With DFT-PBEsol, we obtain for a neutral Te vacancy (site 3 of 5) in a sheet of Bi2Sb2SeTe5 (20-atom cell, from the pure elements) a defect formation energy of 1.81 eV.
With PET-MAD-S 1.6 (machine-learned potential), we obtain for CrB-type tantalum monoboride a volume of 11.2 Å³ per atom. Measurements on TaB (Cmcm) find a volume of 11.21 Å³/atom (diffraction).
With BLYP, we obtain for Pt substituting for Rh in O3-NaRhO2 [R-3m] (under +0.75% of biaxial strain in the (0001) plane, 1 in 7) a net spin moment of the cell of 1 μB and a largest spin moment on one atom of 0.460 μB.
With DFT-PBEsol, we obtain for the Nb<sub>2</sub>WMo<sub>2</sub> (110) surface [C2/m, #12] (4.2 Å thick) a calculated band gap of 0.00 eV.
Calculations on InAlS<sub>3</sub> [R32, #155] with DFT-r2SCAN yield a calculated band gap of 2.22 eV.
Calculations on BaMgGe [P4/nmm, #129] with DFT-PBEsol yield a density of states within about 0.2 eV of the Fermi level of 0.124 states/eV per atom.
Calculations on FeNiCu [P3m1] with DFT-r2SCAN yield a calculated band gap of 0.00 eV.
Calculations on a (111) film of tin (about 8 Å thick, with germanium in place of the outermost tin) with DFT-r2SCAN yield a density of states within about 0.2 eV of the Fermi level of 0.338 states/eV per atom.
With rev-vdW-DF2, we obtain for a sheet of ScGe<sub>2</sub>SbSe<sub>5</sub> [P3m1, #156] (layer count 1) a mean electron mass of 0.38 electron masses.
Calculations on the InGaPSb (11-20) surface [R3m, #160] (6.4 Å thick) with PBE+D3 yield a calculated smallest direct gap of 0.328 eV.
With PBE0@PBE, we obtain for the Cs<sub>2</sub>Se<sub>3</sub> (100) surface [Cmc2<sub>1</sub>, #36] (4.1 Å thick) an ionization potential of 5.48 eV.
Calculations on the (110) surface of Fe2CoNi [P4/mmm] (6.1 Å film) with DFT-PBEsol yield a work function of 4.95 eV.
With DFT (LDA), we obtain for MnP-type nickel germanide a density of states within about 0.2 eV of the Fermi level of 0.279 states/eV per atom.
Calculations on the AgAl<sub>3</sub> (001) surface [C2/m, #12] (4.8 Å thick) with DFT-PBEsol yield a surface energy of 0.91 J/m².
With DFT-PBEsol, we obtain for the 3C-silicon carbide (110) surface [F-43m, #216] (film thickness: 4.6 Å, termination: H) an ionization potential of 5.16 eV.
Calculations on the Hg<sub>4</sub>ZnTe<sub>5</sub> (11-20) surface [R3m, #160] (9.1 Å thick) with DFT-HSE06 yield an ionization potential of 5.45 eV.
Calculations on Pb<sub>2</sub>HfTiO<sub>6</sub> [I4/m, #87] with DFT-PBE yield a volume of 13.4 Å³ per atom.
Calculations on a sheet of SnO [Pmn21] (4 layers) with DFT-HSE06 yield an ionization potential of 5.51 eV. In experiments on SnO (P4/nmm), the ionisation energy is 4.65 eV (film, p-type, measured in air, photoelectron spectroscopy in air).
With HSE06@PBE, we obtain for In3Ga2AlP6 [C2] a calculated band gap of 2.01 eV.
With HSE06@PBE, we obtain for GaAl<sub>2</sub>InO<sub>6</sub> [R3, #146] a calculated band gap of 4.90 eV.
With DFT-PBE, we obtain for the WMoN (110) surface [I4<sub>1</sub>md, #109] (7.5 Å thick) a work function of 4.28 eV.
With DFT-PBEsol, we obtain for P substituting for Si (site 7 of 7) in GeSi7 [Pm] (1 in 28) a calculated widest gap near the Fermi level of 0.270 eV and a calculated gap between filled and empty levels of 0.000 eV.
With DFT-PBEsol, we obtain for In3Al2GaN6 [Cm] a density of 5.888 g/cm³, a mean distance to the nearest neighbour of 1.977 Å, a lattice constant a of 12.26 Å, a lattice constant b of 3.315 Å, a lattice constant c of 7.936 Å and a β of the conventional cell of 105.0 °.
With DFT (LDA), we obtain for a neutral vacancy on the N sublattice (V<sub>N</sub>) (site 3 of 6) in GaAlN<sub>2</sub> [Cm, #8] (supercell size: 24 atoms) (remark: doubtful) a net spin moment of the cell of 0.179 μB and a largest spin moment on one atom of 0.022 μB.
With PBE+D3(BJ), we obtain for a neutral vacancy on the Pt sublattice (V<sub>Pt</sub>) (site 3 of 3) in Pt<sub>3</sub>SSe<sub>5</sub> [P3m1, #156] (supercell size: 36 atoms) a density of states within about 0.4 eV of the Fermi level of 0.344 states/eV per atom.
Calculations on the GaAlP<sub>2</sub> (11-20) surface [R3m, #160] (5.8 Å thick) with RPBE yield an electron affinity of 4.84 eV.
Calculations on Fe<sub>2</sub>CoCu [Pmmm, #47] with DFT (LDA) yield a volume of 10.5 Å³ per atom.
With DFT-PBEsol, we obtain for the TaNbP<sub>2</sub> (010) surface [Pmm2, #25] (5.0 Å thick) a density of states within about 0.2 eV of the Fermi level of 0.807 states/eV per atom.
With SevenNet-0 (machine-learned potential), we obtain for Hf<sub>2</sub>CO [R-3m, #166] a volume of 12.0 Å³ per atom.
Calculations on Pb substituting for In in In2GaAlO6 [P-6m2] (1 in 6) with DFT-PBEsol (remark: doubtful: the moment doesn't fit the electron count, so bands are partly filled on this k-mesh) yield a net spin moment of the cell of 0.680 μB and a largest spin moment on one atom of 0.111 μB.
Calculations on Al<sub>3</sub>P<sub>2</sub>As [Imm2, #44] with HSE06@PBE yield a calculated band gap of 2.15 eV.
With PBE+D3(BJ), we obtain for a Cl dopant on a S site (Cl<sub>S</sub>) (next to 3 Mo) in MoVS<sub>4</sub> [P-6m2, #187] (site fraction 1/16) a density of states within about 0.4 eV of the Fermi level of 0.415 states/eV per atom, a spin polarisation near the Fermi level of -8.52 %, a net spin moment of the cell of 1.291 μB and a largest spin moment on one atom of 0.294 μB.